Calculated properties

- ZnCdSSe (P$\bar{4}$m2): AM05 energy of formation -0.58 eV/atom
- Al2O3 (R3m): DFT (r2SCAN) lowest optical phonon at the zone centre (negative if imaginary) 234.9 cm⁻¹, mean lattice thermal conductivity at 300 K 19.70 W/(m K), lattice thermal conductivity across the c axis at 300 K 19.64 W/(m K), lattice thermal conductivity along the c axis at 300 K 19.82 W/(m K), mean lattice thermal conductivity at 300 K with a single isotope of each element 19.72 W/(m K); vs measured: Al2O3 (corundum, R-3c): thermal conductivity 40 W/(m K), thermal conductivity 0.3 W/(cm K) (in the basal plane, 298 K); Al2O3 (sapphire, R-3c): thermal conductivity 0.42 W/(cm K) (single crystal, along c)
- BaAuGe3 (I4mm): DFT-PBEsol density of states within about 0.2 eV of the Fermi level 0.242 states/eV per atom, shear modulus (Hill average) 36.44 GPa, Young's modulus (Hill average) 93.71 GPa, elastic constant C11 110.0 GPa, elastic constant C12 62.61 GPa, elastic constant C13 49.73 GPa
- Hg$_{3}$MgSe$_{4}$ (Pm$\bar{3}$m): PET-OMat-S (machine-learned potential) bulk modulus 57 GPa
- MnCdTe$_{2}$ (Pmm2): hybrid DFT (HSE06) (remark: not the ground state) lattice constant a 4.593 Å, lattice constant b 4.593 Å, lattice constant c 19.38 Å, density 5.149 g/cm³, mean distance to the nearest neighbour 2.795 Å
- Cu$_{2}$MgPd$_{3}$ (P$\bar{3}$m1): HSEsol+SOC volume 14.0 Å³/atom
- Co$_{4}$NiTa (F$\bar{4}$3m): DFT (r2SCAN) (remark: doubtful) energy of formation -0.05 eV/atom
- chalcopyrite beryllium silicon nitride (I$\bar{4}$2d), ε$_{biax}$ = +0.75% in the (100) plane: DFT (r2SCAN) energy relative to the unstrained cell 1.159 meV/atom, mean in-plane stress, positive in tension 3.233 GPa
- ZnCu$_{3}$ (P4/mmm): PET-OMAD-S (machine-learned potential) volume 11.8 Å³/atom
- ZnMgSe$_{2}$ (P$\bar{4}$m2), under +2.25% shear between [100] and [001]: DD-r2SCANH calculated band gap 3.36 eV
- Sn$_{2}$Ca$_{2}$SiP (P4mm): DFT-PBEsol (remark: without LO-TO splitting) top optical phonon 335 cm-1
- ZnS (zinc monosulfide) (P3m1), (10$\bar{1}$0) plane strained biaxially by +2%, remaining dimensions unchanged: r2SCAN+D3(BJ)-ATM energy relative to the unstrained cell 8.795 meV/atom, mean in-plane stress, positive in tension 3.484 GPa
- InAl3As4 (Pmm2), on the lattice of InAl3P4: r2SCAN+D3(BJ)-ATM (remark: without LO-TO splitting) top optical phonon 428 cm-1
- SrGe$_{2}$Br$_{5}$Cl (Cm): r2SCAN+rVV10 volume 31.1 Å³/atom
- Ag$_{2}$PtPd$_{3}$S$_{6}$ (P$\bar{3}$m1), at a pressure of 4 GPa: DFT-PBEsol volume 16.9 Å³/atom
- ceria (ceric oxide): PET-OMat-S (machine-learned potential) volume 13.6 Å³/atom; vs measured: volume 13.18 Å³/atom (298 K, diffraction)